With PBE, we obtain for Cd4SeTe3 (P3m1) (+1% biaxial strain in the (0001) plane) (remark: without LO-TO splitting) a highest phonon wavenumber at q = 0 (without LO–TO splitting) of 171 cm^-1.
With PBE, we obtain for rock-salt MgS (remark: without LO-TO splitting) a highest phonon wavenumber at q = 0 (without LO–TO splitting) of 226 cm^-1. Measurements on MgS (Fm-3m) find a highest zone-centre phonon of 240 cm⁻¹ (infrared spectroscopy).
With PET-OMat-S (machine-learned potential), we obtain for HgZnTe2 (P-4m2) (remark: without LO-TO splitting) a highest phonon wavenumber at q = 0 (without LO–TO splitting) of 159 cm^-1.
Calculations on orthorhombic ScTaO4 (Pnc2) (uniaxial [001] strain of +0.8%) with MACE-MPA-0 (machine-learned potential) (remark: without LO-TO splitting) yield a highest phonon wavenumber at q = 0 (without LO–TO splitting) of 823 cm^-1.
With PET-OMAD-S+D3(BJ) (machine-learned potential), we obtain for monoclinic PtSn2Nb2S10 (Cm) (remark: without LO-TO splitting) a highest phonon wavenumber at q = 0 (without LO–TO splitting) of 356 cm^-1.
Calculations on double perovskite Ba2YNbO6 ([110]–[001] shear strain: +3.6%) with PET-OMAD-S (machine-learned potential) (remark: without LO-TO splitting) yield a highest phonon wavenumber at q = 0 (without LO–TO splitting) of 788 cm^-1. In the lab, unstrained Ba2YNbO6 (Fm-3m) shows a highest zone-centre phonon of 806 cm⁻¹ (powder, Raman).
Calculations on hexagonal LuCo3P2 (P6/mmm) with PET-OMat-S (machine-learned potential) (remark: without LO-TO splitting) yield a highest phonon wavenumber at q = 0 (without LO–TO splitting) of 392 cm^-1.
With r2SCAN, we obtain for tetragonal RuPt (P4/mmm) (biaxially strained by +1.6% in the (001) plane, cell otherwise fixed) (remark: without LO-TO splitting) a highest phonon wavenumber at q = 0 (without LO–TO splitting) of 186 cm^-1.
With PBE+D3, we obtain for rhombohedral K4CdAs2 (R-3m) (remark: without LO-TO splitting) a highest phonon wavenumber at q = 0 (without LO–TO splitting) of 251 cm^-1.
With PBEsol, we obtain for tetragonal KMgYN2 (P-4m2) (2 GPa) (remark: without LO-TO splitting) a highest phonon wavenumber at q = 0 (without LO–TO splitting) of 527 cm^-1.
Calculations on AlIn (P4/mmm) (+4.5% uniaxial strain along [001]) with PET-OMat-S (machine-learned potential) (remark: doubtful: it relaxed to a cell whose proportions differ from the given one's by over 8%; without LO-TO splitting) yield a highest phonon wavenumber at q = 0 (without LO–TO splitting) of 164 cm^-1.
Calculations on B2 NiAl (Pm-3m) (uniaxial [001] strain of -1.6%) with EAM (force field) (remark: without LO-TO splitting) yield a highest phonon wavenumber at q = 0 (without LO–TO splitting) of 325 cm^-1.
With CHGNet 0.3.0 (machine-learned potential), we obtain for rhombohedral ScGaZnO4 (R3m) (in the unit cell of InGaZnO4) (remark: without LO-TO splitting) a highest phonon wavenumber at q = 0 (without LO–TO splitting) of 563 cm^-1.
Calculations on trigonal SnSi5C6 (P3m1) with PET-MAD-S 1.6 (machine-learned potential) (remark: without LO-TO splitting) yield a highest phonon wavenumber at q = 0 (without LO–TO splitting) of 932 cm^-1.
Calculations on monoclinic TiNbN2 (C2/m) with PET-MAD-S 1.6 (machine-learned potential) (remark: without LO-TO splitting) yield a highest phonon wavenumber at q = 0 (without LO–TO splitting) of 606 cm^-1.
With EAM (force field), we obtain for Co2NiAl (P-6m2) (remark: doubtful: it relaxed to a cell whose proportions differ from the given one's by over 8%; without LO-TO splitting) a highest phonon wavenumber at q = 0 (without LO–TO splitting) of 316 cm^-1.
Calculations on orthorhombic AgCu3Au2Sn2 (Amm2) with MACE-MPA-0 (machine-learned potential) (remark: without LO-TO splitting) yield a highest phonon wavenumber at q = 0 (without LO–TO splitting) of 163 cm^-1.
With PBEsol, we obtain for trigonal AuSbSe2 (P3m1) (remark: without LO-TO splitting) a highest phonon wavenumber at q = 0 (without LO–TO splitting) of 203 cm^-1.
Calculations on cubic FePt (Pm-3m) with PBE (remark: not the ground state; without LO-TO splitting) yield a highest phonon wavenumber at q = 0 (without LO–TO splitting) of 160 cm^-1.
Calculations on MoSeTe (P-3m1) (+1% biaxial strain in the (0001) plane) with PET-OMAD-S+D3(BJ) (machine-learned potential) (remark: without LO-TO splitting) yield a highest phonon wavenumber at q = 0 (without LO–TO splitting) of 321 cm^-1.
Calculations on hexagonal Gd2O3 (uniaxial [1-100] strain of -3%) with PBEsol (remark: without LO-TO splitting) yield a highest phonon wavenumber at q = 0 (without LO–TO splitting) of 485 cm^-1. When unstrained Gd2O3 (Ia-3) is measured, the highest zone-centre phonon is 569 cm⁻¹ (powder, Raman).
Calculations on cubic NbCu (Pm-3m) with PBEsol (remark: without LO-TO splitting) yield a highest phonon wavenumber at q = 0 (without LO–TO splitting) of 162 cm^-1.
Calculations on Ge3Si (P3m1) (+1.5% biaxial strain in the (0001) plane) with PET-OMat-S (machine-learned potential) (remark: without LO-TO splitting) yield a highest phonon wavenumber at q = 0 (without LO–TO splitting) of 376 cm^-1.
With SevenNet-0+D3(BJ) (machine-learned potential), we obtain for cubic Sc3AlN4 (P-43m) (+1.5% strain along the [110] axis, no transverse cell relaxation) (remark: without LO-TO splitting) a highest phonon wavenumber at q = 0 (without LO–TO splitting) of 675 cm^-1.